DFT results

Formula  Space group  Case  Theory  Remark  Result  experiment
ordered RuSi0.75Ge0.25  R3, #146  -  DFT (r2SCAN)  -  calculated energy band gap 0.24 eV  -
Sn3CdS4  P-43m, #215  -  DFT (r2SCAN)  -  ΔH_f -0.24 eV per atom  -
Mg2Ta2Sc  I4/mmm, #139  -  hybrid DFT (HSE06)  -  calculated energy band gap 0.00 eV  -
alpha-Ga4GeO8  C2/m, #12  +1.5% uniaxial strain along [010]  GFN1-xTB (tight binding)  -  volume 11.6 Å^3/atom  unstrained Ga4GeO8 (C2/m): volume = 10.84 Å³/atom (diffraction)
In2AlP2As  I4/mmm, #139  -  hybrid DFT (HSE06)  -  DOS within ~0.2 eV of E_F 0.343 states/eV per atom  -
BaYAgSe3  Cmcm, #63  +1% biaxial strain in the (001) plane  DFT (r2SCAN)  -  volume 27.6 Å^3/atom  unstrained BaYAgSe3 (Cmcm): volume = 26.36 Å³/atom (diffraction)
Pd9AuSn2  P-3m1, #164  -  hybrid DFT (HSE06)  doubtful: it includes the strain energy of another functional's geometry  ΔH_f -0.48 eV per atom  -
Au2Sn3Pb  Pn-3m  -  hybrid DFT (HSE06)  -  calculated energy band gap 0.00 eV  -
ordered Ga0.5Al0.5Sb0.625As0.375  P3m1, #156  -0.75% biaxial strain in the (11-20) plane  DFT-PBEsol  -  calculated energy band gap 0.00 eV  -
HfTi4N  C2/c  +1.2% biaxial strain in the (010) plane  DFT (r2SCAN)  -  a-axis length 13.43 Å; b 5.167 Å; unit-cell parameter c 5.755 Å; crystallographic density D_x 6.621 g/cm³; mean NN distance 2.222 Å; shortest bond length from Hf to its first coordination sphere 2.954 Å  -
MnRuIrGa  R3m, #160  -  hybrid DFT (HSE06)  doubtful: it includes the strain energy of another functional's geometry  ΔH_f -0.48 eV per atom  -
TaAu3  Pm-3m  -  mBEEF  -  DOS within ~0.2 eV of E_F 1.626 states/eV per atom; avg. Fermi velocity v_F 2.132 10⁵ m/s  -
V5Ru3  P4/mmm  -  r2SCAN+SOC  -  DOS within ~0.2 eV of E_F 1.041 states/eV per atom  -
Ti2CdBr4  C2/m, #12  -  DFT (LDA)  doubtful: it includes the strain energy of another functional's geometry  ΔH_f -1.16 eV per atom  -
Mo3Ru3AgAl  Pmm2, #25  -  DFT (r2SCAN)  -  longest Al bond length in the first coordination shell 2.841 Å  -
Nb3CoNi2Si3  P3m1, #156  on the lattice of Hf3CoNi2Si3  LAK  doubtful: the average over energy may be far from the value at the Fermi level itself, and can even change the other way  DOS within ~0.2 eV of E_F 0.439 states/eV per atom  -